{"compound": "intermetallic Pd₄Co₅", "space_group": "#139", "method": "PET-OMat-S (machine-learned potential)", "G_Hill [GPa]": 75.58, "polycrystalline Young's modulus (Hill) [GPa]": 194.8, "elastic stiffness coefficient c11 [GPa]": 277.7, "elastic stiffness coefficient c12 [GPa]": 70.82, "elastic stiffness coefficient c13 [GPa]": 117.4, "elastic stiffness coefficient c33 [GPa]": 218.8}
{"compound": "Zn3CdSi4As6Sb2", "space_group": "P1", "method": "SevenNet-0 (machine-learned potential)", "G_Hill [GPa]": 13.35, "polycrystalline Young's modulus (Hill) [GPa]": 37.18, "Hill-averaged Poisson ratio": 0.392, "longitudinal sound velocity vl (polycrystalline) [km s⁻¹]": 3.975, "transverse wave speed cT in a polycrystalline solid [km s⁻¹]": 1.674, "Debye temperature derived from elastic moduli [K]": 194.7}
{"compound": "intermetallic In₂Rh", "space_group": "#140", "method": "SevenNet-0 (machine-learned potential)", "G_Hill [GPa]": 24.38, "polycrystalline Young's modulus (Hill) [GPa]": 67.55, "elastic stiffness coefficient c11 [GPa]": 144.8, "elastic stiffness coefficient c12 [GPa]": 86.88, "elastic stiffness coefficient c13 [GPa]": 75.73, "elastic stiffness coefficient c33 [GPa]": 122.2}
{"compound": "intermetallic LiHfRhPb", "space_group": "#216", "method": "PBEsol", "G_Hill [GPa]": 58.30, "polycrystalline Young's modulus (Hill) [GPa]": 152.2, "elastic stiffness coefficient c11 [GPa]": 180.3, "elastic stiffness coefficient c12 [GPa]": 105.4, "elastic stiffness coefficient c44 [GPa]": 78.48}
{"compound": "barium indium antimonide BaIn₄Sb₂", "space_group": "#12", "method": "PET-OMAD-S (machine-learned potential)", "G_Hill [GPa]": 13.39, "polycrystalline Young's modulus (Hill) [GPa]": 35.76, "Hill-averaged Poisson ratio": 0.336, "longitudinal sound velocity vl (polycrystalline) [km s⁻¹]": 2.851, "transverse wave speed cT in a polycrystalline solid [km s⁻¹]": 1.418, "Debye temperature derived from elastic moduli [K]": 152.6}
{"compound": "titanium aluminum oxide Ti₆Al₂O", "space_group": "#225", "system": "on the lattice of Ti6In2O", "method": "PBEsol", "G_Hill [GPa]": 56.38, "polycrystalline Young's modulus (Hill) [GPa]": 144.5, "elastic stiffness coefficient c11 [GPa]": 146.8, "elastic stiffness coefficient c12 [GPa]": 92.04, "elastic stiffness coefficient c44 [GPa]": 91.02, "Hill-averaged Poisson ratio": 0.282}
{"compound": "Ag₂CdSiSe₃Te", "space_group": "#8", "method": "MACE-MPA-0 (machine-learned potential)", "G_Hill [GPa]": 12.41, "polycrystalline Young's modulus (Hill) [GPa]": 33.85, "Hill-averaged Poisson ratio": 0.364, "longitudinal sound velocity vl (polycrystalline) [km s⁻¹]": 3.296, "transverse wave speed cT in a polycrystalline solid [km s⁻¹]": 1.526, "Debye temperature derived from elastic moduli [K]": 168.4}
{"compound": "AgCu₂PTe₄", "space_group": "#40", "method": "PET-OMat-S (machine-learned potential)", "G_Hill [GPa]": 10.94, "polycrystalline Young's modulus (Hill) [GPa]": 30.38, "highest zone-center phonon frequency of the computed cell [1/cm]": 270.4, "ΔE vs. I-42m order [meV atom⁻¹]": 58.88, "Hill-averaged Poisson ratio": 0.389, "longitudinal sound velocity vl (polycrystalline) [km s⁻¹]": 3.214}
{"compound": "FeBi2PbO6", "space_group": "R3", "system": "R3 order with 29% unlike pairs", "method": "PET-OMat-S (machine-learned potential)", "G_Hill [GPa]": 30.63, "polycrystalline Young's modulus (Hill) [GPa]": 82.35, "elastic stiffness coefficient c11 [GPa]": 163.1, "elastic stiffness coefficient c12 [GPa]": 103.1, "elastic stiffness coefficient c13 [GPa]": 53.80, "elastic stiffness coefficient c33 [GPa]": 98.55}
{"compound": "Ba2ZrSnO6", "space_group": "P4/mmm", "method": "MACE-MPA-0 (machine-learned potential)", "G_Hill [GPa]": 82.25, "polycrystalline Young's modulus (Hill) [GPa]": 206.5, "elastic stiffness coefficient c11 [GPa]": 259.4, "elastic stiffness coefficient c12 [GPa]": 78.09, "elastic stiffness coefficient c13 [GPa]": 80.84, "elastic stiffness coefficient c33 [GPa]": 267.4}
{"compound": "InBi2Se4", "space_group": "Pbam", "method": "MACE-MPA-0 (machine-learned potential)", "remark": "doubtful: it relaxed to a cell whose proportions differ from the given one's by over 8%", "G_Hill [GPa]": 11.03, "polycrystalline Young's modulus (Hill) [GPa]": 27.70, "Hill-averaged Poisson ratio": 0.256, "longitudinal sound velocity vl (polycrystalline) [km s⁻¹]": 2.208, "transverse wave speed cT in a polycrystalline solid [km s⁻¹]": 1.265, "Debye temperature derived from elastic moduli [K]": 135.8}
{"compound": "Hg₈S₆TeSe", "space_group": "#6", "method": "Stillinger-Weber (force field)", "G_Hill [GPa]": 21.41, "polycrystalline Young's modulus (Hill) [GPa]": 57.61, "Hill-averaged Poisson ratio": 0.345, "longitudinal sound velocity vl (polycrystalline) [km s⁻¹]": 3.394, "transverse wave speed cT in a polycrystalline solid [km s⁻¹]": 1.649, "Debye temperature derived from elastic moduli [K]": 185.2}
{"compound": "intermetallic Cu₇Pb", "space_group": "#225", "method": "GFN1-xTB (tight binding)", "G_Hill [GPa]": 18.90, "polycrystalline Young's modulus (Hill) [GPa]": 52.23, "elastic stiffness coefficient c11 [GPa]": 88.46, "elastic stiffness coefficient c12 [GPa]": 66.11, "elastic stiffness coefficient c44 [GPa]": 26.89, "Hill-averaged Poisson ratio": 0.382}
{"compound": "cubic CsSnCl₃", "space_group": "#221", "method": "LDA", "G_Hill [GPa]": 11.68, "polycrystalline Young's modulus (Hill) [GPa]": 31.11, "elastic stiffness coefficient c11 [GPa]": 72.86, "elastic stiffness coefficient c12 [GPa]": 9.82, "elastic stiffness coefficient c44 [GPa]": 5.11, "Hill-averaged Poisson ratio": 0.332}
{"compound": "TiPtS₂Se₂", "space_group": "#164", "method": "rVV10", "G_Hill [GPa]": 23.59, "polycrystalline Young's modulus (Hill) [GPa]": 60.08, "elastic stiffness coefficient c11 [GPa]": 123.8, "elastic stiffness coefficient c12 [GPa]": 39.72, "elastic stiffness coefficient c13 [GPa]": 23.58, "elastic stiffness coefficient c33 [GPa]": 41.03}
{"compound": "intermetallic SrPdGa", "space_group": "#189", "method": "PET-OMat-S (machine-learned potential)", "G_Hill [GPa]": 12.49, "polycrystalline Young's modulus (Hill) [GPa]": 34.82, "elastic stiffness coefficient c11 [GPa]": 58.93, "elastic stiffness coefficient c12 [GPa]": 49.72, "elastic stiffness coefficient c13 [GPa]": 51.63, "elastic stiffness coefficient c33 [GPa]": 77.61}
{"compound": "intermetallic HfPd₇", "space_group": "#225", "system": "at 3 GPa", "method": "SevenNet-l3i5 (machine-learned potential)", "G_Hill [GPa]": 62.50, "polycrystalline Young's modulus (Hill) [GPa]": 170.0, "elastic stiffness coefficient c11 [GPa]": 251.6, "elastic stiffness coefficient c12 [GPa]": 178.2, "elastic stiffness coefficient c44 [GPa]": 89.29, "Hill-averaged Poisson ratio": 0.360}
{"compound": "RuCuAl2", "space_group": "P4/mmm", "method": "PET-OMat-S (machine-learned potential)", "G_Hill [GPa]": 86.49, "polycrystalline Young's modulus (Hill) [GPa]": 218.5, "elastic stiffness coefficient c11 [GPa]": 244.8, "elastic stiffness coefficient c12 [GPa]": 115.1, "elastic stiffness coefficient c13 [GPa]": 103.6, "elastic stiffness coefficient c33 [GPa]": 250.3}
{"compound": "barium zirconium oxide BaZrO₃", "space_group": "#221", "system": "on the lattice of BaNpO3", "method": "PBEsol", "G_Hill [GPa]": 69.30, "polycrystalline Young's modulus (Hill) [GPa]": 164.2, "elastic stiffness coefficient c11 [GPa]": 173.0, "elastic stiffness coefficient c12 [GPa]": 43.60, "elastic stiffness coefficient c44 [GPa]": 72.53, "experiment": "unstrained BaZrO3 (Pm-3m): Young's modulus = 243 GPa; unstrained BaZrO3 (cubic perovskite, Pm-3m): shear modulus = 103 GPa"}
{"compound": "intermetallic AgCd₆Sn", "space_group": "#123", "method": "PET-MAD-S 1.6 (machine-learned potential)", "G_Hill [GPa]": 8.04, "polycrystalline Young's modulus (Hill) [GPa]": 23.03, "elastic stiffness coefficient c11 [GPa]": 82.73, "elastic stiffness coefficient c12 [GPa]": 45.30, "elastic stiffness coefficient c13 [GPa]": 43.15, "elastic stiffness coefficient c33 [GPa]": 81.87}
{"compound": "Hf3ZrSb2As2", "space_group": "P-6m2", "method": "PET-MAD-S 1.6 (machine-learned potential)", "G_Hill [GPa]": 60.62, "polycrystalline Young's modulus (Hill) [GPa]": 153.6, "highest zone-center phonon frequency of the computed cell [1/cm]": 261.1, "ΔE vs. P3m1 order [meV atom⁻¹]": 0.220, "Hill-averaged Poisson ratio": 0.267, "longitudinal sound velocity vl (polycrystalline) [km s⁻¹]": 4.435}
{"compound": "iron antimonide Fe₂Sb₃", "space_group": "#167", "method": "rVV10", "remark": "doubtful", "G_Hill [GPa]": 42.29, "polycrystalline Young's modulus (Hill) [GPa]": 110.0, "elastic stiffness coefficient c11 [GPa]": 129.3, "elastic stiffness coefficient c12 [GPa]": 77.58, "elastic stiffness coefficient c13 [GPa]": 71.97, "elastic stiffness coefficient c33 [GPa]": 125.2}
{"compound": "intermetallic CoPd₅Ni₆", "space_group": "#25", "method": "EAM (force field)", "G_Hill [GPa]": 43.68, "polycrystalline Young's modulus (Hill) [GPa]": 119.6, "Hill-averaged Poisson ratio": 0.369, "longitudinal sound velocity vl (polycrystalline) [km s⁻¹]": 4.553, "transverse wave speed cT in a polycrystalline solid [km s⁻¹]": 2.075, "Debye temperature derived from elastic moduli [K]": 297.2}
{"compound": "BaCaRh4In2", "space_group": "P2/m", "method": "PET-OMat-S (machine-learned potential)", "G_Hill [GPa]": 22.71, "polycrystalline Young's modulus (Hill) [GPa]": 60.50, "Hill-averaged Poisson ratio": 0.332, "longitudinal sound velocity vl (polycrystalline) [km s⁻¹]": 3.650, "transverse wave speed cT in a polycrystalline solid [km s⁻¹]": 1.830, "Debye temperature derived from elastic moduli [K]": 208.8}